beta-MoB2 [R-3m, no. 166], P = 10 GPa / HSE06 hybrid DFT (remark: without LO-TO splitting) / top zone-centre optical mode 976 cm-1
SrAl2O4 [P21, no. 4] / r2SCAN+D3(BJ) (remark: without LO-TO splitting) / top zone-centre optical mode 907 cm-1
TiRu2Sb [P4/mmm, no. 123] / PET-MAD-S 1.6 (machine-learned potential) (remark: without LO-TO splitting) / top zone-centre optical mode 227 cm-1
InGaB2N4 [I-42m, no. 121] / r2SCAN meta-GGA (remark: without LO-TO splitting) / top zone-centre optical mode 908 cm-1
V4SnN2O [P-6m2] / PET-OMat-S (machine-learned potential) (remark: without LO-TO splitting) / top zone-centre optical mode 550 cm-1
In4GaP4As [I-4m2, no. 119] / PET-OMat-S (machine-learned potential) (remark: without LO-TO splitting) / top zone-centre optical mode 325 cm-1
CaBi2HfO6 [R3, no. 146], -2.4% equibiaxial strain in (0001) / MACE-MPA-0 (machine-learned potential) (remark: without LO-TO splitting) / top zone-centre optical mode 637 cm-1
chalcopyrite ZnSiSb2, -0.5% equibiaxial strain in (100) / r2SCAN meta-GGA (remark: without LO-TO splitting) / top zone-centre optical mode 344 cm-1
Y4Au3Li [P4/mmm], +2.4% biaxial strain in the (001) plane / HSEsol (remark: without LO-TO splitting) / top zone-centre optical mode 329 cm-1
RbCuC2 [P4/mmm, no. 123] / SG4 (remark: without LO-TO splitting) / top zone-centre optical mode 1961 cm-1; vs measured: RbCuC2 (P42/mmc): highest zone-centre phonon = 1949 cm⁻¹ (powder, FT-Raman)
TiS2 [P63mc, no. 186], +1.6% equibiaxial strain in (0001) / r2SCAN+D3(BJ) (remark: without LO-TO splitting) / top zone-centre optical mode 387 cm-1
Ca2PbBr6 [C2/m, no. 12], +1.2% equibiaxial strain in (001) / HSE06+D3(BJ) (remark: without LO-TO splitting) / top zone-centre optical mode 230 cm-1
HfAuLi2 [F-43m, no. 216], using the HfAuZn2 cell parameters / DFT-LDA (remark: without LO-TO splitting) / top zone-centre optical mode 403 cm-1
PbBiO2F [P21/m], -1.5% uniaxial strain along [001] / r2SCAN meta-GGA (remark: without LO-TO splitting) / top zone-centre optical mode 483 cm-1
NaAg2InCl6 [R3, no. 146] / r2SCAN+D3(BJ) (remark: without LO-TO splitting) / top zone-centre optical mode 279 cm-1
Rb2AcYSe4 [P2/m] / r2SCAN meta-GGA (remark: without LO-TO splitting) / top zone-centre optical mode 176 cm-1